HSE06+D3 gives Br2Cl4HOs in C2/m (-2% isotropic strain within the (100) plane) a volume of 26.2 A^3/atom.
PBEsol predicts that L10 FeNi (uniaxially strained by -1.5% along [100]) (remark: not the ground state) has a length of lattice vector c of 3.545 Å, a calculated density of 9.038 g cm⁻³, a mean nearest-neighbour (NN) spacing of 2.419 Å, a shortest Fe–neighbor distance in the first coordination shell of 2.419 Å, a distance from Fe to its farthest first-shell neighbor of 2.472 Å and a mean ε_trans of 0.362 %. Measurements on unstrained FeNi (tetrataenite, P4/mmm) find a = 2.533, c = 3.582 Å (X-ray diffraction) and a density of 8.275 g/cm³ (calculated from cell).
r2SCAN+D4 predicts that Sb2Se2Te in R-3m has a volume of 29.0 A^3/atom. Experimentally, Sb2Se2Te (R3m) has a volume of 28.79 Å³/atom (diffraction).
OFR2 gives MnO8Rh2W in Cmmm (-1.2% isotropic strain within the (100) plane) a net magnetization of 0.26 μB/atom.
HSE06 predicts that IrC6N6H3 in P-31m has a volume of 13.9 A^3/atom.
PET-OMat-S (machine-learned potential) predicts that BiPd5 in Cmme has a volume of 16.8 A^3/atom.
r²SCAN gives Ir5Ta3Ti3W in Cmm2 (5 GPa) a volume of 15.2 A^3/atom.
HSE06@PBE predicts that CaMgMo2N6 in P1 (-2% isotropic strain within the (010) plane) has a computed band gap of 1.06 eV.
PET-MAD-S 1.6 (machine-learned potential) predicts that AgSbTe2 in R-3m has a compression modulus of 47 GPa. As measured, AgSbTe2 (rocksalt (B1), disordered Ag/Sb, Fm-3m) has a bulk modulus of 45 GPa (powder, 300 K, high-pressure X-ray diffraction).
r²SCAN predicts that Ag4SiGeS6 in Cm has a volume of 21.8 A^3/atom.
PBEsol gives As2CdCoMgO8 in P1 (-0.8% isotropic strain within the (001) plane) an a-axis length of 5.233 Å, a length of lattice vector b of 5.236 Å, a length of lattice vector c of 6.809 Å, a calculated density of 4.818 g cm⁻³, a mean nearest-neighbour (NN) spacing of 1.789 Å and a shortest Mg–neighbor distance in the first coordination shell of 1.966 Å.
evGW@r2SCAN predicts that AgGaMg2SeTe3 in Cm has a computed minimum direct band gap of 2.783 eV.
MS1 predicts that CaRh3Sn2 in P6/mmm has a volume of 19.6 A^3/atom.
LDA gives LuV4Cu3O12 in Im-3 (remark: doubtful: it includes the strain energy of another functional's geometry) a ΔH_f of -2.40 eV/atom.
PBEsol gives La2BiTe in Cmme an electronic density of states near the Fermi level (within about 0.4 eV) of 0.524 states/eV per atom.
LDA predicts that C2TaTi3Zn2 in P3m1 (remark: doubtful: it includes the strain energy of another functional's geometry) has a ΔH_f of -0.54 eV/atom.
LDA predicts that GeLiPdSc in P4222 (remark: doubtful: it includes the strain energy of another functional's geometry) has an energy relative to the ordered F-43m structure of 321.4 meV/atom.
SevenNet-0 (machine-learned potential) predicts that O8Si2SnZr in I-4 (+1.5% isotropic strain within the (001) plane) has a volume of 10.3 A^3/atom.
PET-OMat-S (machine-learned potential) gives Ir4Ni5Ru in P3m1 (remark: without LO-TO splitting) an ω_max(Γ) of 276 1/cm.
rev-vdW-DF2 gives B3InN3P in Imm2 an electronic density of states near the Fermi level (within about 0.2 eV) of 0.278 states/eV per atom.
AM05 predicts that MnNb4Ru in Pmmn has a computed band gap of 0.00 eV.
PBEsol gives CaPbSnSrTe4 in P2/m (uniaxially strained by +1% along [010]) a reciprocal of the direction-averaged inverse hole effective mass of 0.266 m₀, an E(ε) − E(0) of 0.440 meV/atom and a longitudinal stress in uniaxial tension (+) or compression (−) of 0.431 GPa.
r2SCAN0 gives O9Si4Sn in C2 a computed band gap of 5.41 eV.
PET-MAD-S 1.6 (machine-learned potential) predicts that rock-salt CdS in Fm-3m (+3.6% biaxial strain in the (111) plane) has a volume of 21.0 A^3/atom. When unstrained CdS (F-43m) is measured, the volume is 24.81 Å³/atom (diffraction).